First-principles data

1. PtRb2S2 (Immm, orthorhombic): DFT-PBEsol computed band gap 1.1 eV
2. InGa3Se2S2 (P3m1), -1% uniaxial strain along [11-20]: HSE06@PBE computed band gap 1.7 eV
3. InSb (Pmmn): LAK computed band gap 0.0 eV; vs measured: InSb (sphalerite, F-43m): band gap 0.18 eV (at Γ)
4. rock-salt ZrC (Fm-3m): MS2 computed band gap 0.0 eV
5. diindium trioxide (In2O3) (P-3m1, trigonal): HSE06@PBE computed band gap 1.9 eV; vs measured: In2O3 (Ia-3): optical gap 3.75 eV (direct, undoped)
6. CoRuPd2Ge2 (P-6m2, hexagonal): DFT-PBE computed band gap 0.0 eV
7. trigonal tellurium (P3_121, trigonal), at p = 1.5 GPa: PBE+D4 computed band gap 0.0 eV; vs measured: Te (trigonal, P3121) at ambient pressure: band gap 0.32 eV (quoted from earlier literature)
8. titanium(IV) oxide (TiO2) (P2_1/c, monoclinic), with the lattice vectors of HfO2: DFT-HSE06 computed band gap 4.1 eV; vs measured: unstrained TiO2 (phase not stated): band gap 3.0 eV (298 K)
9. tetragonal barium dioxide: DFT-PBEsol computed band gap 2.1 eV
10. Ta2NaLiO6 (P4/mmm, tetragonal): HSE06@PBE computed band gap 4.1 eV
11. SnZr2Sr3O9 (P4/mmm, tetragonal): mBJ computed band gap 4.1 eV
12. ordered Sn0.5Si0.5O2 (P2_1, monoclinic): DFT (LDA) computed band gap 2.4 eV
13. ZrSi2O6 (C2): HSE06@PBE computed band gap 6.9 eV
14. ordered Sn1.5Si1.5C (P3m1, trigonal), with the lattice vectors of Ge3Si3C2: WC computed band gap 0.0 eV
15. cubic WNaO3: DFT-PBEsol computed band gap 0.0 eV
16. RbCs3ClI3 (R-3m, rhombohedral), biaxial ε_∥ = -1%, (10-10) plane: HSE06@PBE computed band gap 4.7 eV
17. Ti2PbSrO6 (Pmm2, orthorhombic), at p = 16 GPa: DFT-HSE06 computed band gap 3.2 eV; vs measured: Pb0.5Sr0.5TiO3 (alloy): optical gap 3.55 eV (film)
18. Pb3SrNb2O9 (P-3m1): r²SCAN+rVV10 computed band gap 3.0 eV
19. zincblende zinc monosulfide: SCAN computed band gap 2.5 eV; vs measured: band gap 3.6 eV (sphalerite, at Γ)
20. ordered Sn0.125Si0.875C (Cm, monoclinic): DFT (LDA) computed band gap 1.8 eV
21. SnZrPb2O6 (Pmm2, orthorhombic), under biaxial strain of +1% in the (001) plane, other dimensions fixed: DFT-PBE computed band gap 2.1 eV
22. Sr2AlBiO6 (Fm-3m), on the lattice of Sr2AlTaO6: DFT-r2SCAN computed band gap 1.3 eV
23. IrCo3SiGe (Pm, monoclinic): DFT-r2SCAN computed band gap 0.0 eV
24. K2Br3 (R-3c, rhombohedral), at p = 2 GPa: DFT-r2SCAN computed band gap 0.0 eV